First-principles data

crystal & symmetry & system & functional & remark & volume [A^3/atom] & experiment \\
\hline
Pd2Cu2InSn & I4mm & +1.6% biaxial strain in the (110) plane & HSE06 hybrid DFT & - & 17.1 & - \\
cadmium selenogallate & P$\bar{4}$2m, No. 111 & - & r²SCAN+D3(BJ) & - & 25.6 & CdGa2Se4 (I-4): volume = 25.28 Å³/atom (diffraction) \\
TlTeH & P-1 & - & r²SCAN+rVV10 & doubtful: it relaxed to a cell whose proportions differ from the given one's by over 8% & 29.7 & - \\
CuPtW & P4/nmm, No. 129 & -1% biaxial strain in the (110) plane & DFT (PBEsol) & - & 13.9 & - \\
aluminum orthovanadate & C2/m, No. 12 & - & r2SCAN meta-GGA & - & 11.0 & - \\
Zn$_2$Ni$_2$Sr & Fmmm, No. 69 & - & DFT (PBEsol) & - & 16.9 & - \\
CuNaC$_2$ & P4/mmm, No. 123 & +1% biaxial strain in the (110) plane & DFT (PBEsol) & - & 17.2 & - \\
SnScTe & P4/nmm, No. 129 & at 2 GPa & r²SCAN+SOC & - & 24.5 & - \\
BiAgCd & P6$_3$mc, No. 186 & - & rev-vdW-DF2 & - & 26.7 & - \\
2H-carborundum & - & +0.75% biaxial strain in the (11-20) plane & Tersoff (force field) & - & 10.2 & unstrained SiC (P63mc): volume = 10.34 Å³/atom (diffraction) \\
CdSr$_2$O$_3$ & P$\bar{3}$m1, No. 164 & - & mBEEF & - & 16.0 & - \\
ordered CaCuAs$_{0.5}$Sb$_{0.5}$ & Amm2, No. 38 & - & DFT (PBEsol) & - & 21.0 & - \\
PbBeS$_2$ & Pmc2$_1$, No. 26 & - & B1WC & - & 22.5 & - \\
Cu$_2$Pt$_5$Pd & I4/mmm, No. 139 & - & EAM (force field) & - & 13.9 & - \\
MgHfP2 & R-3m, No. 166 & - & DFT (PBEsol) & - & 18.3 & - \\
YAgS2 & P2/m & - & PET-OMat-S (machine-learned potential) & - & 23.6 & - \\